Simulation summary

Sn4S7O (space group P1); DFT (r2SCAN) (remark: without LO-TO splitting); highest optical phonon frequency at Γ 731 1/cm
FeGeF6 (space group R-3); DFT (PBEsol) (remark: without LO-TO splitting); highest optical phonon frequency at Γ 546 1/cm
trigonal MgBi2O6 (space group No. 162); PET-OMAD-S (machine-learned potential) (remark: without LO-TO splitting); highest optical phonon frequency at Γ 547 1/cm
orthorhombic TiAgZnAl (space group No. 47); PET-OMat-S (machine-learned potential) (remark: without LO-TO splitting); highest optical phonon frequency at Γ 302 1/cm
trigonal Ti3Mo2Ge3C8 (space group No. 156); DFT (r2SCAN) (remark: without LO-TO splitting); highest optical phonon frequency at Γ 716 1/cm
CsKSb2SSe3 (space group P1), -2.25% biaxial strain in the (001) plane, other dimensions held; DFT (r2SCAN) (remark: without LO-TO splitting); highest optical phonon frequency at Γ 323 1/cm
Mg4SnGeO8 (space group P3m1); r2SCAN+D3(BJ)-ATM (remark: without LO-TO splitting); highest optical phonon frequency at Γ 788 1/cm
hexagonal Rb2AuCuTe2 (space group No. 187); MACE-MPA-0 (machine-learned potential) (remark: without LO-TO splitting); highest optical phonon frequency at Γ 153 1/cm
tetragonal MgNb2Ni3 (space group No. 123); HISS (remark: without LO-TO splitting); highest optical phonon frequency at Γ 292 1/cm
orthorhombic Al3GaSb2Bi2 (space group No. 42), -3% axial strain along [010] at fixed cross-section; DFT (PBEsol) (remark: without LO-TO splitting); highest optical phonon frequency at Γ 326 1/cm
orthorhombic NiIr3Co4 (space group No. 21); DFT (PBEsol) (remark: without LO-TO splitting); highest optical phonon frequency at Γ 268 1/cm
orthorhombic Nb5Mo (space group No. 65), uniaxial strain ∥ [010]: -3.6%; hybrid DFT (HSE06) (remark: doubtful: differences from other cells or methods may come from unequal k-meshes, smearings or other settings; without LO-TO splitting); highest optical phonon frequency at Γ 238 1/cm
tetragonal InB4P3As2 (space group No. 119); GFN1-xTB (tight binding) (remark: without LO-TO splitting); highest optical phonon frequency at Γ 759 1/cm
ZnTe (space group P63mc), at 2 GPa; Stillinger-Weber (force field) (remark: without LO-TO splitting); highest optical phonon frequency at Γ 289 1/cm [measured: ZnTe (zinc blende, F-43m) at ambient pressure: highest zone-centre phonon 177 cm⁻¹ (single crystal, 300 K, off-resonance Raman)]
rhombohedral MnZnSn2O6 (space group No. 146); rigid-ion Morse (force field) (remark: without LO-TO splitting); highest optical phonon frequency at Γ 744 1/cm
cubic ScCu4Au (space group No. 216), with the lattice vectors of ScNi4Au; DFT (r2SCAN) (remark: without LO-TO splitting); highest optical phonon frequency at Γ 371 1/cm
orthorhombic Ca2CdNi2 (space group No. 71); DFT (PBEsol) (remark: without LO-TO splitting); highest optical phonon frequency at Γ 215 1/cm
L12 NbRh3, +3% equibiaxial strain in (110); HSE12 (remark: without LO-TO splitting); highest optical phonon frequency at Γ 251 1/cm
rhombohedral Cd3Zn4Se7 (space group No. 160), -1% equibiaxial strain in (0001); DFT (PBEsol) (remark: without LO-TO splitting); highest optical phonon frequency at Γ 239 1/cm
rhombohedral InGa3P3Sb (space group No. 160); DFT (r2SCAN) (remark: without LO-TO splitting); highest optical phonon frequency at Γ 365 1/cm
Ag2HgSiS3Se (space group Cm); DFT (r2SCAN) (remark: without LO-TO splitting); highest optical phonon frequency at Γ 501 1/cm
orthorhombic Hf3TaC4 (space group No. 47); DFT (PBEsol) (remark: without LO-TO splitting); highest optical phonon frequency at Γ 680 1/cm
monoclinic CoPt3 (space group No. 12), +2.4% equibiaxial strain in (001); DFT (PBEsol) (remark: without LO-TO splitting); highest optical phonon frequency at Γ 204 1/cm
tetragonal Nb2NiSi2 (space group No. 127); PET-OMat-S (machine-learned potential) (remark: without LO-TO splitting); highest optical phonon frequency at Γ 495 1/cm